Calculated properties

Within r2SCAN meta-GGA, MgPuF$_{6}$ (#225) is found to have a VB effective density of states at 300 K of 1.6e+21 cm^-3, an energy separation to the next valence band of the same spin of 0.19 eV and a depth of the opposite-spin valence-band top below the VBM of 2.45 eV.
In$_{2}$Sn$_{2}$O$_{7}$ (#227) was studied in r2SCAN meta-GGA, where its electron density-of-states effective mass equals 0.19 mₑ, its conduction band effective density of states N$_{c}$ at 300 K equals 2e+18 cm^-3, its energy distance from the lowest conduction band to the next equals 3.55 eV, its hole effective mass m$_{p}$* equals 1.5 mₑ, its valence-band density-of-states effective mass equals 3.7 mₑ and its VB effective density of states at 300 K equals 1.8e+20 cm^-3.
Within r2SCAN meta-GGA, CaZnIn$_{4}$ (#63) is found to have a spectral reflectance R(λ) at 450 nm of 74 %, a spectral reflectance R(λ) at 550 nm of 74 %, a spectral reflectance R(λ) at 633 nm of 76 % and a spectral reflectance R(λ) at 650 nm of 76 %.
Hf2NbRh (P4/mmm) was studied in r2SCAN meta-GGA, where its electronic DOS at the Fermi energy equals 0.87 per eV per atom.
Within HSE06 hybrid DFT, MgSnF4 (P-1) is found to have a calculated minimum direct energy gap of 4.84 eV, a calculated band gap including spin-orbit coupling of 4.64 eV and a calculated E$_{g}$^dir (with SOC) of 4.80 eV.
Within r2SCAN meta-GGA, ω-Zr (P6/mmm) is found to have a number of 4d electrons per zirconium atom in filled states of 3.1 and a mean energy of the filled zirconium 4d states measured from the Fermi level of -1.54 eV.
Within r²SCAN shifted to the HSE06 gap, CaHg(CO$_{3}$)$_{2}$ (#148) is found to have a photon energy at which the direct absorption coefficient reaches 1 μm⁻¹ of 4.65 eV, a calculated onset–gap separation (E$_{onset}$ − E$_{gap}$) of 0.86 eV, a photon energy at which the direct absorption coefficient reaches 10 μm⁻¹ of 5.22 eV, a coefficient of direct absorption for 589 nm light of 0.00 per μm and an ideal PCE at 0.5 μm absorber thickness (direct transitions only) of 0.0 %.
PmF3 (I4/mmm) was studied in r2SCAN meta-GGA (remark: 4f levels left out), where its ΔE$_{hull}$ equals 186 meV atom⁻¹ and its ρ equals 7.43 g/cm3.
Within r2SCAN meta-GGA, CaMg2In4 (I4/mmm) is found to have a ΔE$_{f}$ of -0.3 eV atom⁻¹.
Within r2SCAN meta-GGA, PrCrGe$_{3}$ (#194) is found to have a shear modulus μ of 52.7 GPa, a Young's modulus of 130 GPa, a Poisson's coefficient ν of 0.23, a ρ of 7.00 g/cm3, an incompressibility K of 79.4 GPa and a universal anisotropy of 0.22.
Li$_{2}$PbMg$_{3}$O$_{6}$ (#12) was studied in r2SCAN meta-GGA, where its closest Mg–O contact distance equals 2.09 Å, its closest Pb–O contact distance equals 2.16 Å and its closest Li–O contact distance equals 2.19 Å.
Within r²SCAN+U+rVV10, KCaFeCl$_{5}$ (#15) is found to have a mean combined spin moment of each Fe atom and the polarization it induces of 4 μ_B.
NaPt3B (P6/mmm) was studied in r2SCAN meta-GGA, where its Pt 5d contribution to N(E$_{F}$) in states per eV per Pt atom equals 0.31 and its B 2p contribution to N(E$_{F}$) in states per eV per B atom equals 0.12.
AgZnF$_{5}$ (#15) was studied in HSE06 hybrid DFT, where its calculated band gap equals 1.5 eV.
Experimentally, CeCr2B6 (Immm) has a volume of 9.40 Å³/atom (diffraction). Within r2SCAN meta-GGA, CeCr$_{2}$B$_{6}$ (#71) is found to have a mean atomic volume of 9 Å³ per atom.
CrZnAl$_{2}$ (#119) was studied in r2SCAN meta-GGA, where its electronic DOS at the Fermi energy equals 0.40 per eV per atom.